Computed values

Formula  Space group  System  Theory  Remark  Result  experiment
gamma-cuprous iodide  F-43m  -  r2SCAN+D3(BJ)  -  direction-averaged hole mass mh (harmonic mean) 0.479 m_0  hole mass = 1.4 m_e (from emission band temperature shift, exciton-electron collision emission)
monoclinic HfGeSi2O8  Pm  -  SevenNet-0 (machine-learned potential)  -  bulk elastic modulus 247 GPa  -
monoclinic Ge2STe  Pm  +0.8% biaxial strain in the (001) plane  DFT-PBE  -  softest optical mode frequency at q = 0 (negative if unstable) 56.10 cm-1  -
TaWMo2Ge4Si4  Imm2  at 20 GPa  rSCAN  -  density of states within about 0.4 eV of the Fermi energy 0.247 states/eV per atom  -
rhombohedral HfZrC2  R-3m  -1.5% biaxial strain in the (0001) plane  DFT-PBEsol  -  mean atomic volume 12 Å^3/atom  -
triclinic ScInSiGeO7  P1  -1.2% biaxial strain in the (001) plane  DFT-PBEsol  -  mean atomic volume 12 Å^3/atom  -
tetragonal Sr2HfRuO6  P4/mmm  -  DFT (r2SCAN)  doubtful: it includes the strain energy of another functional's geometry  enthalpy of formation -2.9 eV/atom  -
trigonal ScInN2  P3m1  -  DFT-PBEsol  -  static dielectric constant κ 13  -
YPtSb  F-43m  +2% biaxial strain in the (001) plane, other dimensions held  DFT-PBE  without LO-TO splitting  highest optical phonon frequency at Γ 168 cm-1  -
monoclinic W2TiSi3  Cm  -  PET-OMAD-S (machine-learned potential)  -  enthalpy of formation -0.4 eV/atom  -
rhombohedral RuBiFe2O6  R3  -  DFT-PBEsol  doubtful  density of states within about 0.2 eV of the Fermi energy 0.538 states/eV per atom; spin polarization P close to the Fermi level -80.92 %; maximum local spin moment 3.551 μ_B  -
wurtzite ZnS  P63mc  started as wurtzite  SevenNet-l3i5+D3(BJ) (machine-learned potential)  -  G_VRH 28.80 GPa; VRH Young's modulus 76.62 GPa; C11 115.5 GPa; C12 60.95 GPa; C13 47.08 GPa; C33 135.8 GPa  shear modulus = 33.3 GPa (single crystal), Young's modulus = 87.3 GPa (single crystal), C11 = 131.2 GPa, C12 = 60 GPa (wurtzite (2H), single crystal, 298 K), C13 = 45 GPa (single crystal, ultrasonic), C33 = 138 GPa (single crystal, ultrasonic)
trigonal Hg2SeTe  P3m1  -1.2% uniaxial strain along [11-20]  DFT-PBEsol  -  average strain perpendicular to the loading direction 0.436 %  -
trigonal TiNb2N3  P-3m1  -  PET-OMAD-S (machine-learned potential)  -  G_VRH 135.6 GPa; VRH Young's modulus 351.7 GPa; C11 457.2 GPa; C12 157.2 GPa; C13 240.1 GPa; C33 409.6 GPa  -
trigonal Mn2OTe  P3m1  -  DFT-PBE  -  lattice parameter a 3.578 angstrom; c-axis lattice parameter 6.984 angstrom; volumetric mass density 5.434 g/cm³; mean NN distance 2.181 angstrom  -
rhombohedral Sc2Al2C2Ge  R3m  -  DFT-PBEsol  -  enthalpy of formation 0.1 eV/atom  -
L12 Pt3Zn  Pm-3m  -  rev-vdW-DF2  -  density of states within about 0.2 eV of the Fermi energy 0.880 states/eV per atom; Fermi-surface average of vF 4.365 10⁵ m/s  -
HfSe2  P21/c  +2% biaxial strain in the (100) plane  DFT-PBE  doubtful  static dielectric constant κ 26  unstrained HfSe2 (CdI2 type, P-3m1): static permittivity = 38.2 (in the basal plane, 298 K, from oscillator fit to reflectance, infrared reflectance)
tetragonal NaAg2PS4  I-42m  -  MACE-MPA-0 (machine-learned potential)  -  mean atomic volume 23 Å^3/atom  -
GeNi2O4  I-42m  on the lattice of GeCu2O4  AM05  -  calculated bandgap energy 0.0 eV  -
trigonal Cd4Zn2SSe5  P3m1  -1% biaxial strain in the (0001) plane  LAK  -  effective mass of electrons 0.14 m_0  -
VCoSi  Pnma  -  DFT-PBEsol  doubtful: the average over energy may be far from the value at the Fermi level itself, and can even change the other way  density of states within about 0.4 eV of the Fermi energy 0.765 states/eV per atom  -
orthorhombic antimony selenide bromide  Pnma  on the lattice of SbSBr  PET-OMat-S+D3(BJ) (machine-learned potential)  -  softest optical mode frequency at q = 0 (negative if unstable) 28.57 cm-1  -
monoclinic LaTa3O9  C2/m  +2% uniaxial strain along [010], other dimensions held  PBE0@PBE  -  calculated bandgap energy 4.8 eV  unstrained LaTa3O9 (perovskite): band gap = 3.87 eV
tetragonal Sc4CoP  P4/mcc  -  DFT-PBE  -  mean atomic volume 19 Å^3/atom  -
SiGe  P63/mmc  -  LDA (VWN)  doubtful: it includes the strain energy of another functional's geometry  E − E(Imm2) 273.3 meV per atom  -
Fe6SnPb2Si3  P3m1  on the lattice of Fe6SnGe2Si3  DFT-PBEsol  -  density of states within about 0.4 eV of the Fermi energy 0.881 states/eV per atom; spin polarization P close to the Fermi level -60.89 %; maximum local spin moment 1.096 μ_B  -
In2YAlN4  Cm  -  vdW-DF2  -  effective mass of electrons 0.16 m_0  -
rhombohedral Nb4VN5  R-3m  -  DFT (LDA)  -  lattice parameter a 3.039 angstrom; c-axis lattice parameter 37.31 angstrom; volumetric mass density 8.225 g/cm³; mean NN distance 2.141 angstrom  -
Hg3S2Te  I-4m2  on the lattice of Cd3S2Te  DFT-PBE  -  bulk elastic modulus 50 GPa  -
tetragonal ZnSc2GeO6  I4/m  -  r2SCAN+rVV10  -  effective mass of electrons 1.62 m_0  -
cubic Nb3Bi  Pm-3n  -  DFT (r2SCAN)  -  volumetric mass density 10.56 g/cm³; mean NN distance 2.756 angstrom; lattice parameter a 5.353 angstrom; average of the 12 shortest interatomic distances from the Bi site 2.992 angstrom  a = 5.32 Å (powder)